Computed values

## trigonal Ta₅W (P3̄m1)
SevenNet-l3i5 (machine-learned potential) results
remark: without LO-TO splitting
top zone-centre optical mode: 181 cm⁻¹

## V2CO (P4/mmm)
DFT-r2SCAN results
remark: not the ground state; doubtful; without LO-TO splitting
top zone-centre optical mode: 608 cm⁻¹

## tetragonal Ga₄CO₄ (I4̄), +1.5% uniaxial strain along [110], other dimensions held
DFT-PBEsol results
remark: without LO-TO splitting
top zone-centre optical mode: 747 cm⁻¹

## tetragonal LaNiRuGe₂ (I4̄m2)
MACE-MPA-0 (machine-learned potential) results
remark: without LO-TO splitting
top zone-centre optical mode: 225 cm⁻¹

## Ta4W (R-3m), -1.5% uniaxial strain along [11-20]
MACE-MPA-0 (machine-learned potential) results
remark: without LO-TO splitting
top zone-centre optical mode: 157 cm⁻¹

## cubic sodium tetrathiotantalate (P4̄3m)
DFT-PBEsol results
remark: without LO-TO splitting
top zone-centre optical mode: 428 cm⁻¹

## GeP (R3m)
r2SCAN+rVV10 results
remark: without LO-TO splitting
top zone-centre optical mode: 379 cm⁻¹
measured: GeP (C2/m): highest zone-centre phonon 375 cm⁻¹ (single crystal, polarised Raman)

## InAlCl6 (C2), -0.5% biaxial strain in the (001) plane
HSE06+D3 results
remark: without LO-TO splitting
top zone-centre optical mode: 382 cm⁻¹

## zinc-blende gallium nitride (F4̄3m), at 4 GPa
Tersoff (force field) results
remark: without LO-TO splitting
top zone-centre optical mode: 809 cm⁻¹
measured: GaN (F-43m) at ambient pressure: highest zone-centre phonon 552 cm⁻¹

## monoclinic KLiMgO₂ (C2/m)
DFT-PBEsol results
remark: without LO-TO splitting
top zone-centre optical mode: 602 cm⁻¹

## tetragonal YPdRhGe₂ (I4̄m2)
PET-OMat-S (machine-learned potential) results
remark: without LO-TO splitting
top zone-centre optical mode: 255 cm⁻¹

## cubic Ca₂C (Fm3̄m)
DFT (LDA) results
remark: without LO-TO splitting
top zone-centre optical mode: 241 cm⁻¹

## RuCo2GeSi2 (P4mm)
DFT-PBEsol results
remark: without LO-TO splitting
top zone-centre optical mode: 396 cm⁻¹

## rhombohedral MgCd₃S₂Se₂ (R3m), at 3 GPa
DFT-r2SCAN results
remark: without LO-TO splitting
top zone-centre optical mode: 336 cm⁻¹

## NaAlSbH (R3m)
PET-MAD-S 1.6 (machine-learned potential) results
remark: without LO-TO splitting
top zone-centre optical mode: 1617 cm⁻¹

## orthorhombic Ca₂Mg₂AsSe₂Cl (Imm2)
DFT-r2SCAN results
remark: without LO-TO splitting
top zone-centre optical mode: 288 cm⁻¹